Calculated properties

crystal & symmetry & case & theory & remark & result & lab value \\
\hline
ZrTi3N4 & C2/m & (010) surface, 6.1 Å film & DFT-PBE & - & work function Φ 3.1 eV & - \\
Ti$_2$Fe$_3$Ga & #194 & - & DFT-PBE & doubtful & density of states within about 0.4 eV of the Fermi energy 0.749 states/eV per atom; spin polarization near the Fermi level 6.83 %; maximum spin magnetic moment on a single atom 1.609 Bohr magnetons & - \\
Ga$_3$Al$_2$As$_3$P$_2$ & #8 & - & PET-OMAD-S (machine-learned potential) & - & volume 22 Å³ per atom & - \\
CdHgZr2S6 & R32 & - & HSE06@PBE & - & theoretical band gap 2.0 eV & - \\
MoCo$_2$B$_4$ & - & film, in (001) orientation,, approximately 12 Å thick & DFT (LDA) & - & work function Φ 5.4 eV & - \\
rutile GeO2 & P42/mnm & (100) surface, 8.9 Å film & DFT-HSE06 & - & theoretical band gap 3.7 eV & bulk GeO2 (rutile, P42/mnm): band gap = 4.68 eV \\
Cu$_2$Al$_3$(0001) slab & #164 & 10.1-Å-thick slab & DFT-PBE & - & ⟨d$_{NN}$⟩ 2.507 Å; separation of the film's two opposite outermost atomic planes 8.561 Å; shortest interatomic contact 2.484 Å & - \\
Bi$_2$InSbTe$_6$ & #6 & 2D slab, number of layers: 1 & r²SCAN+D3(BJ) & doubtful & electron affinity 4.8 eV & - \\
PbSnSeTe & #160 & - & RPBE & doubtful: this method may have relaxed the cell to another structure than the given one & theoretical max. energy gap near E$_F$ 0.330 eV; theoretical energy gap between occupied and unoccupied states 0.330 eV & - \\
vacancy-ordered double perovskite Cs$_2$SnCl$_6$ & #225 & - & DFT-PBE & - & heat of formation -1.5 eV per atom & - \\
ZrAs$_2$ & #62 & neutral missing As atom (v$_\text{As}$) (8-fold site), periodic cell with 24 atoms & DFT-PBE & - & density of states within about 0.4 eV of the Fermi energy 0.259 states/eV per atom & - \\
HfTiO4 & C2/m & (100) surface, 15.1 Å film & rSCAN & - & theoretical smallest valence-to-conduction band gap at the same k-point 2.818 eV & - \\
LiAl & #166 & Mg replacing Li (Mg$_\text{Li}$), 12.5% Mg doping, +2% biaxial strain in the (111) plane & DFT-PBEsol & - & lattice constant a 4.558 Å; unit-cell parameter c 11.01 Å; doped-site bond distance d$_{avg}$, averaged over the 8 nearest neighbours 2.823 Å; change in cell volume per atom 1.022 % & - \\
SnPtSe$_4$ & #11 & - & HSE06@PBE & doubtful: the step to a band edge, which was taken from another method's bands, may not hold here & theoretical band gap 0.2 eV & - \\
3R-MoSe$_2$ & - & 2D slab, number of layers: 1 & r²SCAN+rVV10 & - & theoretical band gap 1.7 eV & MoSe2 (R3m): optical gap = 1.54 eV (nanostructure, 1 layer, photoluminescence) \\
Zn$_2$GeO$_4$ & #122 & neutral missing Zn atom (v$_\text{Zn}$), periodic cell with 28 atoms & DFT-PBEsol & - & net spin magnetic moment per cell 2 Bohr magnetons; maximum spin magnetic moment on a single atom 0.212 Bohr magnetons & - \\
SnPtS$_2$Se$_2$ & #10 & - & PBE+D3(BJ) & - & mean interlayer d-spacing 5.423 Å & - \\
LiFeAs & P4/nmm & Mg substituting for Li, 1 in 8 & DFT-PBE & doubtful & density of states within about 0.4 eV of the Fermi energy 0.620 states/eV per atom; spin polarization near the Fermi level -7.28 %; net spin magnetic moment per cell 2.39 Bohr magnetons; maximum spin magnetic moment on a single atom 1.330 Bohr magnetons & - \\
BaSrZr2O6 & P4/mmm & - & rigid-ion Morse (force field) & - & volume 15 Å³ per atom & - \\
Si3C & R3m & (11-20) surface, 8.2 Å film & WC & - & work function Φ 4.6 eV & - \\
Pb$_4$SeS$_3$ & #221 & - & PET-OMAD-S (machine-learned potential) & - & highest Γ-point phonon frequency of the simulation cell 100.6 cm^-1; mixing energy relative to PbS and PbSe in the Fm$\bar{3}$m structure 8.498 meV/atom & - \\
delafossite PdCoO$_2$ & #166 & - & DFT-PBEsol & doubtful & density of states within about 0.2 eV of the Fermi energy 0.176 states/eV per atom; Fermi-surface average of v$_F$ 4.792 10⁵ m/s & - \\
MgZnSe2 & P3m1 & (11-20) surface, 8.2 Å film & DFT-PBEsol & - & electron affinity 3.7 eV & - \\
Ti4Ni4PtGeSi2 & Pm & - & DFT-PBEsol & doubtful: it includes the strain energy of another functional's geometry & heat of formation -0.7 eV per atom & - \\